(110)-oriented tetragonal ZnScMg2 surface in P4mm, 4.4 Å slab by hybrid DFT (HSE06) → calculated energy gap 0.00 eV
(11-20)-oriented rhombohedral TlDySe2 surface in R-3m, 4.1 Å slab by DFT (PBEsol) → work function φ 5.01 eV
cubic RuCaBa2O6 in Fm-3m by OFR2 (remark: not the ground state) → enthalpy of formation -2.34 eV per atom
Sc3AlAs4S16 in I-4 by r2SCAN+D3(BJ)-ATM (remark: doubtful) → hole effective mass mh* harmonically averaged over directions 1.905 m₀
FeAsO4 in C2 by DFT (r2SCAN) → largest local magnetic moment (spin contribution) 3.893 μB; vs measured: FeAsO4 (P21/c): ordered moment = 4.01 μB (for Fe, 4.2 K, time-of-flight neutron powder diffraction)
Sr3HfV2O9 in P-3m1, neutral H interstitial, 30-atom cell by DFT (r2SCAN) → largest local magnetic moment (spin contribution) 0.860 μB
In3Ga3As4Sb2 in Pmm2, neutral In vacancy (site 2 of 3), 24-atom cell by r2SCAN+rVV10 → calculated energy separation between the highest filled and lowest empty states 0.000 eV
(11-20)-oriented trigonal CoSrAsO6 surface in P312, 9.7 Å slab by hybrid DFT (HSE06) → magnetic moment 0.22 μB/atom
(11-20)-oriented trigonal TiW2SiC4 surface in P3m1, 8.0 Å slab by DFT (r2SCAN) → CBM depth below vacuum 4.37 eV
cubic Co7Ti4Ge6 in Im-3m, Re substituting for Ti (Re_Ti), 1 of 8 replaced by PET-OMat-S (machine-learned potential) → energy of substitution 2.76 eV
(110)-oriented orthorhombic InLiK2As2 surface in Cmce, 4.9 Å slab by HSE12s → ionization potential 3.48 eV
rhombohedral NbSi4C5 in R3m by hybrid DFT (HSE06) → average DOS within approximately ±0.4 eV of the Fermi level 0.175 states/eV per atom
tetragonal Cs5HBr4 in I4/mmm by PET-OMat-S (machine-learned potential) → elastic stiffness coefficient c44 3.40 GPa, ν (Hill average) 0.281, aggregate compressional wave velocity VP 2.231 km s⁻¹, polycrystalline transverse sound velocity 1.231 km s⁻¹, Debye temperature derived from elastic moduli 112.2 K
rhombohedral BiSbSeTe2 in R3m by PET-OMat-S+D3(BJ) (machine-learned potential) → K0 35 GPa
cubic Fe (elemental iron) in Fm-3m, (001)-oriented surface, 3.4 Å slab by DFT (r2SCAN) (remark: doubtful) → magnetic moment 2.86 μB/atom
triclinic ReSeTe in P-1, 2D sheet, thickness of 2 layers by r2SCAN+D3(BJ) → CBM depth below vacuum 3.94 eV